Simulation summary

DFT (PBEsol) gives BaNiCuP2 in #119 (wavelength: 633, thickness: 10) a color coordinate b* of 8, a C* of 9, a solar-weighted absorptance of a planar surface of 47 %, a light transmittance τv of a layer of thickness 10 nm under daylight illumination of 51 %, a hyperbolic window width ΔE of 0.00 eV and a polarization contrast in reflectance at 633 nm of 10 points.
DFT (PBEsol) gives PtCu2Bi in F-43m (wavelength: 633, thickness: 10) a lowest of the three principal plasma energies of 5.30 eV, a reflectivity at 633 nm of 68 %, a negative of the ratio of the real to the imaginary part of the permittivity at 633 nm of 0.35, a CIE L* of 85, an a* (CIE 1976 L*a*b*) of 2 and a color coordinate b* of 4.
DFT (r2SCAN) predicts that YSn2 in Cmmm has a magnetic moment per atom of 0.00 Bohr magnetons per atom.
r²SCAN+rVV10 predicts that LiAlO2 in #129 has a volume of 10.1 Å^3/atom. As measured, LiAlO2 (P41212) has a volume of 10.52 Å³/atom (diffraction).
DFT (r2SCAN) gives LiF in #160 (remark: without LO-TO splitting) a highest Γ-point phonon frequency of 643 cm^-1. In the lab, LiF (Fm-3m) shows a highest zone-centre phonon of 305.2 cm⁻¹.
a relaxation time of 10 fs in r²SCAN gives tetragonal TlInSe2 in I4/mcm (temperature: 300, doping: 20) an n-type PF_max (300 K, τ = 10 fs) of 2.9 μW/(cm K²) and a maximum p-type power factor at 300 K (τ = 10 fs) of 3.6 μW/(cm K²).
a learned potential, harmonic, on a structure that the potential relaxed and DFT didn't predicts that GaSi2P in #160 has a lowest Γ-point optical phonon frequency from a machine-learned potential (negative if imaginary) of 99 cm^-1, a maximum phonon frequency at Γ from a machine-learned interatomic potential (no NAC) of 522 cm^-1, a minimum phonon frequency over cell-doubling q-points with a machine-learned interatomic potential (negative values denote imaginary frequencies) of 70 cm^-1, a largest imaginary phonon frequency from a machine-learning potential (given as negative, 0 if none) of 0 cm^-1, a highest phonon frequency from a machine-learned interatomic potential of 523 cm^-1 and a first moment of the normalised phonon DOS from a machine-learned potential of 299 cm^-1.
r²SCAN+rVV10, from the optical spectrum gives α-NbPd3 a Drude plasma frequency of 4.55 eV.
PBE, from the optical spectrum predicts that BaMg2Pt2 in I4/mmm (wavelength: 633, thickness: 10) has a Drude plasma frequency of 4.28 eV.
DFT (r2SCAN) gives TcMn2B4 in #71 a highest magnetic moment on any atom of 2.36 μ_B, a saturation magnetic polarisation Js of 0.00 T, an abs(P(EF)) of 0.0 % and a lowest energy among non-FM spin configurations, referenced to FM of -19 meV per magnetic atom.
r²SCAN, from the optical spectrum predicts that SrZn2 in #191 has a Drude plasma frequency of 6.01 eV.
DD-r²SCANH with spin-orbit coupling gives Li2Pb2Te3 in R-3m a calculated band gap of 0.96 eV.
DFT (r2SCAN) gives CsAsF6 in #148 a static relative permittivity of 4.5.
DFT (r2SCAN) gives RbAu(IO3)4 in #1 a calculated density of 5.28 g/cc, an energy relative to the most stable decomposition products of -6 meV per atom and a cohesion energy of 2.86 eV per atom.
DFT (PBEsol) predicts that ThPtAl in #189 has a line resistivity at 8 nm linewidth and 300 K (square cross-section) of 51.0 micro-ohm cm.
DFT (r2SCAN) predicts that Ca2PdTiO6 in C2/m has an ε∞ of 6.48, a frequency of the lowest-lying optic mode at the zone centre of -191 cm^-1 and a highest zone-centre phonon wavenumber with the longitudinal-optical (LO) correction of 743 cm^-1.
r²SCAN+rVV10 predicts that NaZr2Se3Br3 in P31m has a calculated density of 4.47 g/cc, an energy relative to the most stable decomposition products of 83 meV per atom and a cohesion energy of 4.40 eV per atom.
DFT (r2SCAN) gives Ag2TaNbO6 in #146 (remark: without LO-TO splitting) a highest Γ-point phonon frequency of 908 cm^-1.
r²SCAN+rVV10 predicts that Tl3AgI4 in #217 has a formation energy from the elements of -0.61 eV per atom.
DFT (r2SCAN) predicts that Na2SnSe3 in #41 has a formation energy from the elements of -0.93 eV per atom.
hybrid DFT (HSE06) gives NaCu2NbS4 in #111 a calculated band gap of 2.69 eV.
derived from harmonic phonons (r²SCAN+U, with PBE+U's Born charges) predicts that LiNiF3 in #44 has a harmonic CV per unit volume at 298 K from r2SCAN with a Hubbard U correction of 3.28 MJ/(m³·K).
r²SCAN+D4 gives Ge3Ir2Te3 in #148 a volume of 22.6 Å^3/atom.
r²SCAN+rVV10 gives Rb2WS4 in #62 a magnetic moment per atom of 0.00 Bohr magnetons per atom.
DFT (r2SCAN) gives CaGa2GeO6 in #14 a volume of 11.6 Å^3/atom.
PBEsol, quasi-harmonic to first order predicts that KBaP in P63/mmc has a PBEsol coefficient of linear thermal expansion (CLTE) at 300 K, averaged over the three axes of 26.7 10⁻⁶/K, an average Grüneisen parameter at 300 K (PBEsol) of 1.84 and a (∂P/∂T)_V at 300 K from PBEsol of 2.44 MPa/K.
DFT (PBE) predicts that Fe2P in #189 has a calculated band gap of 0.00 eV. Experiment gives Fe2P (P-62m) a band gap of 0 eV (metallic, no gap).
DFT (r2SCAN) gives PdAg15H2 in #139 an energy relative to the most stable decomposition products of 43 meV per atom and a DOS(EF) of 0.25 per eV per atom.
PBE, for the best-conducting or the mean polarisation gives TiCrRe2 in #225 (wavelength: 633, thickness: 10) a first plasmon energy Ep (best-conducting or mean polarisation) of 15.20 eV.
rev-vdW-DF2 gives NbCl3 in #189 a formation energy from the elements of -1.38 eV per atom. In experiments on NbCl3 (Nb3Cl8 type, P-3m1), the formation enthalpy is -1.52 eV/atom (nonstoichiometric phase).
r²SCAN+rVV10 predicts that TcP2 in Pnnm has a formation energy from the elements of -0.46 eV per atom.
PET-OMAD, harmonic (on a structure that the potential relaxed and DFT didn't) predicts that BeZnSn2Sb4 in #111 has a lowest Γ-point optical phonon frequency from a machine-learned potential (negative if imaginary) of 44 cm^-1, a maximum phonon frequency at Γ from a machine-learned interatomic potential (no NAC) of 456 cm^-1, a minimum phonon frequency over cell-doubling q-points with a machine-learned interatomic potential (negative values denote imaginary frequencies) of 31 cm^-1, a largest imaginary phonon frequency from a machine-learning potential (given as negative, 0 if none) of 0 cm^-1, a highest phonon frequency from a machine-learned interatomic potential of 457 cm^-1 and a first moment of the normalised phonon DOS from a machine-learned potential of 158 cm^-1.